Simulation summary

rhombohedral GeIBr (space group R-3m); HSE06+D3; theoretical direct gap Eg^dir: 2.81 eV; density ρ: 4.94 g/cm³; energy above the lowest-energy combination of other phases: 12 meV atom⁻¹
rhombohedral BaCe2Rh6 (space group R-3m); DFT (PBE); magnetization M: 0.0 Bohr magnetons per atom
orthorhombic Mg2GeSe4 (space group Pnma); r2SCAN+rVV10; mean atomic volume: 24 A^3/atom
CuI, doped with 10^16.8 cm⁻³ Zn and 10^18.4 cm⁻³ Ag, grown at 275 °C with anion share 0.7 and 10^−3 bar of hydrogen, annealed at 200 °C; VASP (PBEsol with hybrid band edges) (remark: hydrogen from H2 or its compound with the anion, whichever gives it the lower chemical potential); log₁₀ of the hole density in cm⁻³: 18.83; log10 of the compensating charge concentration in cm⁻³: 17.45
rhombohedral Ba3Ag4S5 (space group R-3m); PET-MAD corrected by r2SCAN+rVV10, by classical dynamics; Ea for Ag diffusion (perfect lattice, DFT-corrected MLIP-MD): 0.42 eV
cubic cesium sodium yttrium chloride (space group Fm-3m); r2SCAN meta-GGA; formation enthalpy: -2.5 eV per atom; vs measured: formation enthalpy -2400 kJ/mol (ideal cryolite (elpasolite), cubic, single crystal, 298 K, solution calorimetry with thermochemical cycle)
CuInSe2, doped with 10^20.1 cm⁻³ Cd, grown at 950 °C with anion share 0.95 and copper share 1; our DFT code (r2SCAN); log₁₀ of the hole density in cm⁻³: 21.16; log10 of the compensating charge concentration in cm⁻³: 19.56; dopant supersaturation: -0.330 eV
trigonal Na2Zn3PdCl12 (space group P-31m); rev-vdW-DF2; formation enthalpy: -1.2 eV per atom